First-principles data

Task: estimate the DFT-r2SCAN result for the (110) surface plane of galena (PbS) (Fm-3m) (8.5 Å thick).
Answer: IP 4.85 eV
As measured, PbS (Fm-3m) has an ionisation energy of 5 eV (photoemission threshold).

Task: estimate the MS2 result for a nanosheet of BN.
Answer: IP 5.89 eV

Task: estimate the DFT-PBEsol result for a (110)-oriented ordered Mg0.8Zn0.2O surface (C2/m) (5.6 Å thick).
Answer: IP 4.80 eV

Q: What does DFT (LDA) give for a sheet of delta-GaSe (P63mc) (3 layers)?
A: The IP is 5.54 eV.
In experiments on GaSe (P-6m2), the ionisation energy is 5.4 eV (ultraviolet photoemission in ultrahigh vacuum).

Q: What does r2SCAN+rVV10 give for a (11-20)-oriented CaFCl surface (P63/mmc) (3.9 Å thick)?
A: The IP is 8.38 eV.

Task: estimate the DFT-PBE result for a (10-10) slab of GaN (~11 Å thick, outermost Ga replaced by Sc).
Answer: IP 3.50 eV

Task: estimate the DFT-PBE result for a (001)-oriented Ge-III surface (d_slab = 5.4 Å, hydrogen termination).
Answer: IP 5.22 eV

Q: What does HSE06@PBE give for a (11-20)-oriented YAgSe2 surface (P3m1) (4.1 Å thick)?
A: The IP is 6.00 eV.